Calculations on hcp Zn (pressurized to 20 GPa) with WC yield a density of states within about 0.2 eV of the Fermi level of 0.187 states/eV per atom, a mean Fermi velocity of 11.48 10⁵ m/s, a Drude plasma energy (mean over directions) of 8.080 eV, a Drude plasma energy (in the basal plane) of 7.210 eV, a Drude plasma energy (along c) of 9.587 eV and a resistivity times mean free path, ρλ (mean over directions) of 10.56 10⁻¹⁶ Ω m². Measurements on Zn (P63/mmc) at ambient pressure find a plasma energy of 10 eV.
Calculations on rhombohedral B4C3 (R-3m, no. 166) with DFT (PBEsol) yield a formation energy of 0.22 eV/atom.
Calculations on tetragonal Al3P2Sb (I-4m2, no. 119) with DFT (PBEsol) (remark: doubtful) yield a hole mass (harmonic mean over directions) of 0.271 m_e.
Calculations on tetragonal ordered In0.5Ga0.5N (P-4m2, no. 115) (under uniaxial strain of +2.4% in the [001] direction) with DFT (PBEsol) yield a mean transverse strain of -0.893 %.
Calculations on NaYSe2 (R-3m) (-0.8% biaxial strain in the (0001) plane) with DFT (PBEsol) yield a shear modulus (Hill average) of 27.07 GPa, a Young's modulus (Hill average) of 67.21 GPa, an elastic constant C11 of 95.18 GPa, an elastic constant C12 of 26.24 GPa and an elastic constant C13 of 23.81 GPa.
Calculations on hcp Cd with DFT (PBEsol) yield a volume of 21.1 Å³/atom. When it is measured, the volume is 21.59 Å³/atom (diffraction).
With DFT (r2SCAN), we obtain for Ir a volume of 14.3 Å³/atom. When it is measured, the volume is 14.15 Å³/atom (diffraction).
With DFT (PBEsol), we obtain for tetragonal Ti3HfCN3 (P4mm, no. 99) a lowest optical phonon at the zone centre (negative if imaginary) of 137.3 cm⁻¹.
With DFT (PBE), we obtain for IrPd (P4/mmm) a volume of 14.8 Å³/atom.
Calculations on orthorhombic Si2CSn (Fmm2, no. 42) with DFT (PBEsol) yield a lowest optical phonon at the zone centre (negative if imaginary) of 133.7 cm⁻¹.
With DFT (r2SCAN), we obtain for tetragonal NbTa2VC4 (P4/mmm, no. 123) (at the lattice parameters of HfTa2VC4) a density of states within about 0.2 eV of the Fermi level of 0.455 states/eV per atom.
With GFN1-xTB (tight binding), we obtain for zinc-blende BP (F-43m, no. 216) (under biaxial strain of +1.2% in the (001) plane) a mean electron effective mass of 0.54 m_e. In experiments on unstrained BP (zincblende, F-43m), the electron mass is 0.67 m_e (300 K).
Calculations on zinc-blende CdSe (F-43m) with DFT (r2SCAN) yield a density of 5.496 g/cm³, a mean distance to the nearest neighbour of 2.658 Å, a lattice constant a of 6.138 Å and a shortest distance from Cd to another atom of 2.658 Å. Experimentally, CdSe (F-43m) has a density of 5.66 g/cm³ (zinc blende) and a = 6.052 Å (zincblende, 300 K).
Calculations on trigonal AuAg2Cd (P-3m1, no. 164) (at the lattice parameters of AuAg2In) with PBEsol+SOC yield a calculated band gap of 0.00 eV.
Calculations on hexagonal VAs (P63/mmc, no. 194) with DFT (r2SCAN) yield a density of states within about 0.2 eV of the Fermi level of 0.706 states/eV per atom and a mean Fermi velocity of 2.055 10⁵ m/s.
With GFN1-xTB (tight binding), we obtain for zinc-blende AlP a volume of 21.5 Å³/atom.